formula; space group; system; expt.; theory; remark; result
tetragonal MgO₆Sb₂(1 0 0) surface; P4₂/mnm; 9.4 Å thick film; -; PBEsol; -; ionization potential 8.19 eV
vacancy-ordered double perovskite Cl₆Cs₂Sn; Fm-3m; -; band gap = 3.9 eV (vacancy-ordered double perovskite); PBE; -; calculated band gap 2.53 eV
trigonal Cd₄SSe₃; P3m1; bismuth atom occupying a selenium lattice site (site 2 of 3), substituted fraction x = 1/12; -; r2SCAN; -; "lattice constant a 4.300 Å; lattice constant c 14.23 Å; mean distance from the doped site to its 4 nearest neighbours 2.826 Å; change in volume per atom 1.603 %"
AlSb; F-43m; (110) surface, 8.7 Å film; ionisation energy = 5.22 eV (single crystal, (110) face, 2e+17 carriers per cm³, 300 K, p-type, photoemission threshold); HSE06; -; ionization potential 5.30 eV
monoclinic AlBN₂; Cm; neutral interstitial oxygen, 32 atoms per supercell, pure elements as reference; -; rev-vdW-DF2; -; defect formation energy -0.06 eV
rhombohedral CNTi₂(10-10) surface; R-3m; 5.2 Å thick film; -; PBEsol; -; surface energy 3.90 J/m²
cubic Cr₂MgSe₄; Fd-3m; -; -; PBEsol; -; energy of formation -0.67 eV per atom
BH₄Rb; -; (001)-oriented film, thickness: approx. 10 Å, indexing: ordered cell, substitution: F for outermost H; -; optB88-vdW; -; ionization potential 6.53 eV
hexagonal GaS; -; tin atom occupying a gallium lattice site, doped at 1 in 16, biaxially strained by +1% in the (0001) plane; -; PET-OMat-S (machine-learned potential); doubtful: it includes the strain energy of another functional's geometry; substitution energy 1.32 eV
rock-salt PbSe(0 0 1) surface; Fm-3m; 9.3 Å thick film; -; PBEsol; -; ionization potential 4.44 eV
rutile GeO2; P42/mnm; (100) surface, 11.1 Å film; -; PBE+D3(BJ); doubtful: it includes the strain energy of another functional's geometry; surface energy 1.16 J/m²
orthorhombic O₆SnTi₂; C222; -; -; r2SCAN; doubtful: it includes the strain energy of another functional's geometry; energy of mixing from TiO2 and SnO2 in the P6222 structure -11.37 meV/atom
tetragonal GeSi₁₄Sn; P-42m; neutral missing silicon atom (site 5 of 5), 32 atoms per supercell, pure elements as reference; -; LDA; -; defect formation energy 3.52 eV
orthorhombic Ge₆V₂W; C222; -; -; LDA; doubtful: it includes the strain energy of another functional's geometry; energy of formation -0.15 eV per atom
orthorhombic Ge₂MoSi₄W₂(0 1 0) surface; Imm2; 19.6 Å thick film; -; r2SCAN; -; calculated band gap 0.00 eV
orthorhombic Sb₂Se₃; Pnma; two-dimensional crystal, layer number N = 1; Sb2Se3 (orthorhombic, Pbnm setting, Pnma): ionisation energy = 5.13 eV ((100) face, XPS valence band edge and secondary electron cut-off); rev-vdW-DF2; -; ionization potential 5.40 eV
Li2CN2; I4/mmm; -; -; HSE06; -; "calculated widest gap near the Fermi level 4.895 eV; calculated gap between filled and empty levels 4.895 eV"
trigonal SeTeZr; P3m1; -; -; PBE; -; density of states within about 0.2 eV of the Fermi level 0.263 states/eV per atom
SiGe; Imm2; Sb substituting for Ge (next to 3 Ge and 1 Si), under -1% of biaxial strain in the (001) plane ({10-10} on the underlying hexagonal axes), 1 in 16; -; PBE; -; substitution energy 0.81 eV
Mo2S3Te; -; sheet; -; r2SCAN; -; calculated band gap 1.61 eV
rhombohedral BrCsF₆(11-20) surface; R-3; 11.9 Å thick film; -; PBE+D3; -; calculated band gap 3.89 eV
zinc-blende GaP; F-43m; -; volume = 20.24 Å³/atom (diffraction); GFN1-xTB (tight binding); -; volume 22.5 Å³ per atom
rhombohedral LiNaNbO₆Ta; R3; -; -; GW (G0W0 from PBE); -; calculated band gap 4.70 eV
cubic B₆Th; Pm-3m; lanthanum atom occupying a thorium lattice site, substituted fraction x = 1/4; -; LAK; doubtful: the k-mesh, or the interpolation on it, may be too coarse; density of states within about 0.4 eV of the Fermi level 0.218 states/eV per atom
C14 Cr₂Ta; -; neutral missing tantalum atom, 36-atom supercell; -; PBEsol; -; "mean outward shift of the defect site's first shell of neighbours -0.026 Å; largest shift of a host atom 0.088 Å"
Cs2AgInBr3Cl3; Fmm2; neutral Cl vacancy (4-fold site), 30-atom cell; -; PBEsol; -; "mean outward shift of the defect site's first shell of neighbours 0.195 Å; largest shift of a host atom 0.215 Å"
rhombohedral Bi; R-3m; (11-20) surface, 6.9 Å film; -; PBE; -; ionization potential 4.43 eV
monoclinic GeN₂OSi; Cc; -; -; PBE; -; energy of formation -1.08 eV per atom
trigonal CSi₃(11-20) surface; P3m1; 10.1 Å thick film; -; PET-OMAD-S (machine-learned potential); -; surface energy 0.71 J/m²
orthorhombic Ge₄Si₃Sn; Amm2; neutral missing tin atom, 32-atom supercell; -; BLYP; -; calculated gap between filled and empty levels 0.000 eV
trigonal Rh₃Si₂(0001) surface; P-3m1; 15.1 Å thick film; -; PBEsol; -; work function 4.75 eV
Hf3S4Se2; Cm; sheet, 1 layer; -; vdW-DF-cx; -; calculated smallest direct gap 0.987 eV